Computed values

r²SCAN+rVV10 predicts that Ba3Sr3Sb2As4 (P-62m) has a calculated E_gap of 0.4 eV.

HSE predicts that Ba4MnGa2S6F4 (Cmce) has a calculated E_gap of 3.9 eV.

r²SCAN predicts that Pd₈B₂As (No. 12) has a calculated E_gap of 0.0 eV.

r²SCAN predicts that intermetallic LaNiIn (No. 12) has a calculated E_gap of 0.0 eV.

HSE predicts that C₁₁H₁₃NO₃S (No. 2) has a calculated E_gap of 3.6 eV.

r²SCAN predicts that intermetallic Y₃Cu₂Ga₉ (No. 71) has a calculated E_gap of 0.0 eV.

HSE gives the rubidium bismuth fluoride Rb₄BiF (No. 63) a calculated E_gap of 0.5 eV.

HSE gives the lithium thallium cadmium oxide LiTlCdO₃ (No. 11) a calculated E_gap of 1.4 eV.

HSE gives Ca4DyO(BO3)3 (Cm) (remark: 4f levels left out) a calculated E_gap of 6.2 eV.

HSE predicts that the rubidium lead cobalt chloride RbPbCo₂Cl₈ (No. 148) has a calculated E_gap of 0.1 eV.

HSE predicts that CaP₆N₁₂H₄ (No. 64) has a calculated E_gap of 5.7 eV.

r²SCAN gives intermetallic ErNi₉In₂ (No. 127) (remark: 4f levels left out) a calculated E_gap of 0.0 eV.

HSE predicts that 6H-plumbous iodide (No. 156) has a calculated E_gap of 2.9 eV. In experiments on PbI2 (P-3m1), the band gap is 2.32 eV (298 K, direct).

r²SCAN gives Re₃Se₄Br (No. 14) a calculated E_gap of 1.7 eV.

HSE predicts that manganese monotelluride (MnTe) (No. 11) has a calculated E_gap of 1.3 eV. Measurements on MnTe (P63/mmc) find a band gap of 1.27 eV.

r²SCAN gives trisodium arsenide (Na₃As) (No. 185) a calculated E_gap of 0.7 eV.

HSE predicts that AgEuSeF (No. 129) has a calculated E_gap of 1.1 eV. Experiment gives AgEuSeF (P4/nmm) a band gap of 2.11 eV (powder, diffuse reflectance spectroscopy).

r²SCAN gives intermetallic Sr₃Au₃Zn₈ (No. 12) a calculated E_gap of 0.0 eV.

r²SCAN predicts that Pd3AuSb6Te2 (R-3) has a calculated E_gap of 0.0 eV.

r²SCAN predicts that intermetallic ScMgInGa (No. 47) has a calculated E_gap of 0.0 eV.

HSE gives Na₃TeF (No. 221) a calculated E_gap of 3.2 eV.

HSE predicts that the lead ruthenium fluoride PbRuF₅ (No. 15) has a calculated E_gap of 2.7 eV.

r²SCAN gives La6Ir2Pt (P-31m) a calculated E_gap of 0.0 eV.

HSE predicts that Rb3CuCl5 (Ibam) has a calculated E_gap of 2.3 eV.